Calculated properties

formula & space group & case & theory & remark & result & measured \\
\hline
(100)-oriented tetragonal AlO$_{4}$Sr$_{2}$ surface & I4/mmm & 9.4 Å film & HSE06 & - & electron work function 5.5 eV & - \\
(100)-oriented monoclinic Co$_{5}$Pt$_{2}$ surface & C2/m & 8.0 Å film & r²SCAN & - & average distance from each atom to its closest neighbor 2.465 Å; film thickness measured between the outermost atomic centers 7.082 Å; separation of the closest pair of atoms 2.428 Å & - \\
tetragonal FeNi$_{2}$Rh & P4/mmm & - & PET-OMat-S (machine-learned potential) & - & shear modulus (VRH average) 89.06 GPa; E$_{Hill}$ 228.1 GPa; second-order elastic constant C$_{11}$ 240.1 GPa; second-order elastic constant C$_{12}$ 154.8 GPa; second-order elastic constant C$_{13}$ 130.7 GPa; second-order elastic constant C$_{33}$ 246.4 GPa & - \\
tetragonal CoFeHfSi$_{2}$ & I$\bar{4}$m2 & - & GGA-PBEsol & - & density of states within about 0.4 eV of the Fermi energy 0.568 states/eV per atom & - \\
monoclinic Bi$_{2}$OS$_{2}$ & C2/m & sheet, 2 layers & LDA & - & theoretical E$_{g}$ 1.6 eV & Bi2OS2 (P4/nmm): optical gap 0.99 eV (from a Tauc plot that assumes a direct transition, at an unstated temperature, by diffuse reflectance, on a powder) \\
(110)-oriented tetragonal RuSc$_{2}$Sn surface & P4/mmm & 9.1 Å film & GGA-PBEsol & doubtful & density of states within about 0.2 eV of the Fermi energy 0.840 states/eV per atom & - \\
rhombohedral N$_{4}$Th$_{3}$ & R$\bar{3}$m & phosphorus atom occupying a nitrogen lattice site (P$_{\mathrm{N}}$) (3-fold site), 6.25% P & HSE06 & - & theoretical max. energy gap near E$_{F}$ 2.213 eV; theoretical E$_{LUMO}$ − E$_{HOMO}$ 2.213 eV & undoped N4Th3 (R-3m): band gap 1.7 eV \\
Nb5Pd2 & I4/mmm & (100) surface, 4.9 Å film & rev-vdW-DF2 & - & density of states within about 0.2 eV of the Fermi energy 0.918 states/eV per atom & - \\
Ga4SiO8 & C2/m & (001) surface, 15.1 Å film & HISS & - & electron affinity χ 4.6 eV & - \\
MgCu3Zn9 & P-1 & neutral Cu vacancy (next to 10 Zn), 26-atom cell & GGA-PBEsol & - & density of states within about 0.4 eV of the Fermi energy 0.264 states/eV per atom & - \\
tetragonal GaNi$_{14}$Ta & P4/mmm & - & r²SCAN & - & density of states within about 0.4 eV of the Fermi energy 0.956 states/eV per atom; spin polarisation near the Fermi level -65.61 %; largest atomic spin magnetic moment 0.982 μB & - \\
TaNb2Fe8Al & P3m1 & neutral Nb vacancy (next to 3 Al, 12 Fe and 1 Ta), 36-atom cell & PBEsol+DMFT & - & largest lasting magnetic moment of any d shell in the paramagnetic regime 1.048 μB; largest instantaneous d-shell magnetic moment 2.076 μB & - \\
Sr3CaS4 & P4/mmm & (110) surface, 8.8 Å film & HSE06 & - & electron affinity χ 1.6 eV & - \\
tetragonal Al$_{2}$IrNi$_{2}$RhTi$_{2}$ & P$\bar{4}$m2 & neutral aluminum vacancy (V$_{\mathrm{Al}}$), 32-atom cell & v2-sregTM & - & density of states within about 0.4 eV of the Fermi energy 0.758 states/eV per atom & - \\
Hg2SnGeAs4 & I-4 & neutral Hg-on-As antisite, 32-atom cell, from the pure elements & r²SCAN & - & energy of formation 1.0 eV & - \\
tetragonal Fe$_{4}$Ge$_{6}$Hf & I$\bar{4}$2m & tantalum atom occupying a hafnium lattice site (Ta$_{\mathrm{Hf}}$), 1 in 4 & r²SCAN & - & unit-cell edge length a 6.063 Å; c-axis length 8.656 Å; average distance from the impurity site to the 16 nearest atoms 3.007 Å; change in cell volume per atom -0.244 % & - \\